Calculated properties

At the DFT (PBEsol) level, rhombohedral Al₂ScGaO₆ [R3] shows an electron effective mass of 0.45 m_e.
At the MACE-MPA-0+D3(BJ) (machine-learned potential) level, orthorhombic Zn₃Be₂O₅ [Imm2] shows a formation energy of -2.02 eV/atom.
At the HSE06@PBE level, silicon-site germanium in α-quartz silicon dioxide (site fraction 1/9) shows a theoretical widest gap near the Fermi level of 7.356 eV and a theoretical gap between filled and empty levels of 7.356 eV. When undoped SiO2 (quartz, P3121) is measured, the band gap is 9.0 eV (approximate).
At the PBE0@PBE level, a neutral Ga-on-Al antisite (site 2 of 5) in GaAl5As6 [Cm] (36-atom cell) shows a theoretical widest gap near the Fermi level of 2.818 eV and a theoretical gap between filled and empty levels of 2.818 eV.
According to r2SCAN meta-GGA, monoclinic Ga₃As₂Sb [Cm] has a lattice constant a of 13.63 Å, a lattice constant b of 4.124 Å and a lattice constant c of 11.63 Å.
At the DFT (PBE) level, tetragonal Ni₄W [I4/m] shows a volume of 11.7 Å³/atom. When it is measured, the volume is 11.67 Å³/atom (diffraction).
According to DFT (PBEsol), the CuPt-ordered GaInAs₂(112̄0) surface [R3m] (film thickness 10.4 Å) has an electron affinity of 4.17 eV.
According to r2SCAN meta-GGA, InAl5N6 [R3] has a lattice constant a of 5.503 Å and a lattice constant c of 15.31 Å.
At the DFT-LDA level, Hf2TiCN2 [I4mm] shows a theoretical band gap of 0.00 eV.
According to HSE06@PBE, the wurtzite gallium(III) nitride(101̄0) surface (film thickness 11.2 Å) has an electron affinity of 3.88 eV. In experiments on it, the electron affinity is 4.06 eV ((10-10) face, scanning tunnelling spectroscopy in vacuum).
According to PBE+D3(BJ), an atomically thin sheet of monoclinic VAlSe₄ [P2/m] (1-layer) has a magnetic moment of 0.02 μB/atom.
According to DFT (PBE), hexagonal Rh₂Ni₃Y [P6/mmm] has a magnetic moment of 0.30 μB/atom.
According to PBE+D3(BJ), an atomically thin sheet of rhombohedral CdCl₂ (cadmium(II) chloride) [R3̄m] (4-layer-thick film) has an electron affinity of 4.38 eV.
At the DFT (PBEsol) level, As substituting for Se in Zn2TeSe [P-4m2] (1 in 8) shows a lattice constant a of 4.133 Å, a lattice constant c of 5.846 Å, a mean distance from the doped site to its 4 nearest neighbours of 2.396 Å and a change in volume per atom of -0.371 %.
According to rVV10, aluminum-site tin (site 2 of 4) in trigonal Al₄Se₃S [P3m1] (site fraction 1/16) has a substitution energy of 1.77 eV.
At the DFT (PBEsol) level, the cementite-type Pd₃P(010) surface (film thickness 3.7 Å) shows a mean distance to the nearest neighbour of 2.286 Å, a distance between the film's outermost nuclei of 2.663 Å and a shortest distance between two atoms of 2.263 Å.